Calculated properties

Rh2In3 in P-3m1, at 16 GPa
functional: hybrid DFT (HSE06)
remark: without LO-TO splitting
top zone-centre optical mode: 243 cm⁻¹

Sc-Pt-Pd compound ScPtPd2 in No. 123, at 15 GPa
functional: hybrid DFT (HSE06)
remark: without LO-TO splitting
top zone-centre optical mode: 248 cm⁻¹

Ca3BAsO3 in No. 194
functional: MACE-MPA-0+D3(BJ) (machine-learned potential)
remark: without LO-TO splitting
top zone-centre optical mode: 1276 cm⁻¹

NiGeO3 in R-3
functional: HSEsol
remark: without LO-TO splitting
top zone-centre optical mode: 733 cm⁻¹

chalcopyrite ZnGeP2 in I-42d, -1% biaxial strain in the (001) plane
functional: DFT (r2SCAN)
remark: without LO-TO splitting
top zone-centre optical mode: 399 cm⁻¹
experimental value: unstrained ZnGeP2 (I-42d): highest zone-centre phonon 399 cm⁻¹ (optical phonon spectroscopy)

AsNO in No. 24
functional: PET-OMAD-S (machine-learned potential)
remark: without LO-TO splitting
top zone-centre optical mode: 893 cm⁻¹

Au-Ag-Sn compound AuAg2Sn in No. 123
functional: PET-OMat-S (machine-learned potential)
remark: without LO-TO splitting
top zone-centre optical mode: 132 cm⁻¹

Pd5Ge in C2/m, on the lattice of Cu5Ge
functional: PET-OMat-S (machine-learned potential)
remark: without LO-TO splitting
top zone-centre optical mode: 325 cm⁻¹

calcium manganese tin germanide (Ca4Mn4Sn3Ge) in No. 107
functional: DFT (r2SCAN)
remark: not the ground state; doubtful; without LO-TO splitting
top zone-centre optical mode: 209 cm⁻¹

Li6SbO5I in No. 216
functional: r²SCAN+D3(BJ)-ATM
remark: without LO-TO splitting
top zone-centre optical mode: 752 cm⁻¹

aluminum silicide (Al6Si5) in No. 167, -2.4% biaxial strain in the (0001) plane, other dimensions held
functional: DFT (PBEsol)
remark: without LO-TO splitting
top zone-centre optical mode: 467 cm⁻¹

Ag2CuSn in Amm2
functional: DFT (PBEsol)
remark: without LO-TO splitting
top zone-centre optical mode: 179 cm⁻¹